Simulation summary

PET-OMat-S (machine-learned potential) run on Mo4As3P (space group C2), -1% biaxial strain in the (100) plane finished: V/N = 16 Å³ per atom
PET-OMAD-S (machine-learned potential) run on TiZrPbSnO₆ (space group Imm2) finished: V/N = 13 Å³ per atom
DFT-LDA run on TiSiO₄ (space group F4̄3m) finished: V/N = 20 Å³ per atom
PET-MAD-S 1.6 (machine-learned potential) run on SnSi₃C₄ (space group P3m1), (0001) in-plane biaxial strain of +2.25% finished: V/N = 12 Å³ per atom
GGA-PBE run on PbSi₄C₅ (space group R3m), uniaxial strain ∥ [0001]: +0.5% finished: V/N = 12 Å³ per atom
GGA-PBEsol run on NbTaY₂O₈ (space group C2), uniaxial strain ∥ [001]: -0.75% finished: V/N = 12 Å³ per atom
DFT-LDA run on phase III KNO₃, uniaxial strain ∥ [11̄00]: +2% (remark: doubtful: it relaxed to a cell whose proportions differ from the given one's by over 8%) finished: V/N = 13 Å³ per atom [experiment: unstrained KNO3 (R3m): volume = 15.04 Å³/atom (123 K, diffraction)]
GGA-PBEsol run on NiAgIr₆ (space group P6̄m2) finished: V/N = 14 Å³ per atom
SevenNet-0 (machine-learned potential) run on Hg₂Cd (space group P6/mmm) finished: V/N = 26 Å³ per atom
DFT-LDA run on SnPtTe4 (space group P-3m1) finished: V/N = 27 Å³ per atom
GGA-PBEsol run on fcc Ni, AFM, alternating (001) planes finished: V/N = 10 Å³ per atom [experiment: Ni (Fm-3m): volume = 10.94 Å³/atom (293 K, diffraction)]
MEAM (force field) run on L10 NiCo, external pressure of 5 GPa finished: V/N = 11 Å³ per atom
PBE+D3(BJ) run on zinc-blende InAs (space group F-43m) finished: V/N = 29 Å³ per atom [experiment: volume = 27.79 Å³/atom (diffraction)]
PET-OMat-S+D3(BJ) (machine-learned potential) run on YGaSc2Al2N6 (space group C2), at 4 GPa finished: V/N = 10 Å³ per atom
rev-vdW-DF2 run on Pt₄S₃Se₄Te (space group Pm) finished: V/N = 21 Å³ per atom
PBE+U run on IrEuAs (space group P2₁3) finished: V/N = 23 Å³ per atom
LDA+U run on GeTiO₄ (space group P3̄m1), P3̄m1-type order, 25% pairs of dissimilar atoms finished: V/N = 23 Å³ per atom
MACE-MPA-0 (machine-learned potential) run on Li2Zn2GaSb (space group R3m) finished: V/N = 20 Å³ per atom
PW91 run on HgZnSe2 (space group P3m1), -2.4% uniaxial strain along [1-100] finished: V/N = 27 Å³ per atom
SevenNet-l3i5+D3(BJ) (machine-learned potential) run on Hf3SnS8 (space group P2/m) finished: V/N = 22 Å³ per atom
r2SCAN meta-GGA run on K3Sr (space group Pm-3m) finished: V/N = 70 Å³ per atom
GGA-PBE run on Ir₂RuWO₈ (space group Pmmm) finished: V/N = 11 Å³ per atom
r2SCAN meta-GGA run on Ba3HfZr2O9 (space group P4/mmm) finished: V/N = 15 Å³ per atom
GGA-PBEsol run on HfZrBa₂O₆ (space group P4/mmm) finished: V/N = 14 Å³ per atom
SevenNet-l3i5 (machine-learned potential) run on TaAlO₄ (space group P1), Cm-type order, 62% pairs of dissimilar atoms finished: V/N = 13 Å³ per atom [experiment: TaAlO4 (C2/m): volume = 11.73 Å³/atom (diffraction)]
rev-vdW-DF2 run on HfSnS4 (space group P-3m1) finished: V/N = 23 Å³ per atom
PBE+D3(BJ) run on Zr₄S₂Se₃Te₃ (space group P3m1) finished: V/N = 25 Å³ per atom
GGA-PBEsol run on Al₂CuNi (space group P2/m), (001) in-plane biaxial strain of +0.5% finished: V/N = 13 Å³ per atom
PET-OMat-S (machine-learned potential) run on CaCsI₂Br (space group Pmmm), (001) in-plane biaxial strain of -1% finished: V/N = 44 Å³ per atom
PET-OMat-S (machine-learned potential) run on ScGdO₃ (space group Pnma), uniaxial strain ∥ [010]: -0.8% finished: V/N = 13 Å³ per atom [experiment: unstrained ScGdO3 (Pnma): volume = 12.47 Å³/atom (diffraction)]
r2SCAN meta-GGA run on Al₂GaInN₄ (space group Pm) finished: V/N = 12 Å³ per atom
GGA-PBEsol run on ZrW₂HfSi₄ (space group Pm) finished: V/N = 15 Å³ per atom